Formula; Space group; System; Functional; Volume [Å^3/atom]; expt.
SrNiGa3; Cmcm; -; PBE; 19.6; -
InGa3O6; Cm; -1% uniaxial strain along [001]; PBE; 11.8; -
MoSeTe; R3m; -; PBE+D3(BJ); 21.8; -
SrMgGe; F-43m; -; PBEsol; 28.3; -
BaFeO3; Pm-3m; spins alternating (110) planes; PBEsol; 11.8; BaFeO3 (R3m): volume = 13.08 Å³/atom (293 K, diffraction)
LaSb2As3; P-6m2; -; LDA; 25.3; -
PdPt3Si4; I4mm; -; MACE-MPA-0 (machine-learned potential); 14.3; -
Ru6CN2; P312; -; PBEsol; 11.1; -